Calculated properties

r2SCAN+U run on PbVO(PO4) (P-1) finished: ΔE to next VB (same spin) = 0.18 eV
r²SCAN run on Ca2Zn3In (Cm) finished: unscreened Drude plasma energy = 4.24 eV, minimum principal-axis bare plasma energy ħω_p,min = 3.40 eV, lowest volume plasmon energy E_p = 11.90 eV, plasmonic figure of merit −ε′/ε″ at 633 nm = 0.48, α_s (opaque sample) = 35 %, daylight transmittance of a 10 nm film = 25 %
r2SCAN+rVV10 run on LaAu3Te3 (R-3) finished: V/N = 28.7 A^3/atom
r²SCAN run on Ba3O2(PO4) (Cm) finished: stiffness coefficient c11 = 55.4 GPa, stiffness coefficient c12 = 30.2 GPa, stiffness coefficient c13 = 43.6 GPa, stiffness coefficient c22 = 84.3 GPa, stiffness coefficient c23 = 45.9 GPa, stiffness coefficient c33 = 76.3 GPa
r²SCAN run on Co7Pt (Fm-3m) finished: interband contribution to ε_2 at 0.5 eV = 109, interband contribution to ε_2 at 0.75 eV = 77, interband contribution to ε_2 at 1 eV = 40, interband contribution to ε_2 at 1.25 eV = 31, interband contribution to ε_2 at 1.5 eV = 23, interband contribution to ε_2 at 2 eV = 20
r2SCAN+rVV10 run on In2Se3 (C2/m) finished: bulk modulus B_0 = 43 GPa; vs measured: bulk modulus 41.7 GPa (beta' (monoclinic, layered), powder, synchrotron XRD in diamond anvil cell)
r2SCAN + SOC run on Pd14CuAl (Amm2) finished: MCA constant = 0.20 MJ/m³, magnetic anisotropy energy (MAE) = 0.024 meV per magnetic atom, μ₀M_spin = 0.16 T
r2SCAN+rVV10 run on Ag3OsBr8 (C222) finished: calculated energy gap = 0.00 eV
r2SCAN+rVV10 run on platinic sulfate (C2/m) finished: stiffness coefficient c44 = 10.0 GPa, stiffness coefficient c55 = 22.1 GPa, stiffness coefficient c66 = 8.1 GPa, stiffness coefficient c15 = -9.3 GPa, stiffness coefficient c25 = -1.9 GPa, stiffness coefficient c35 = -9.9 GPa
r2SCAN+rVV10 run on Sn2GeTe3 (Pm) finished: calculated energy gap = 0.18 eV
r2SCAN+U run on Li2USnCl8 (P-1) finished: magnetic moment = 0.17 μB per atom
r2SCAN+rVV10 run on Cs2Bi2ZnSe5 (Pnma) finished: principal EFG component V_zz at the Zn site = -1.69 ×10²¹ V/m², η_Q(Zn) = 0.54, magnitude of C_Q(Zn) = 5.00 MHz, Zn NQR frequency ν_NQR (highest line) = 1.43 MHz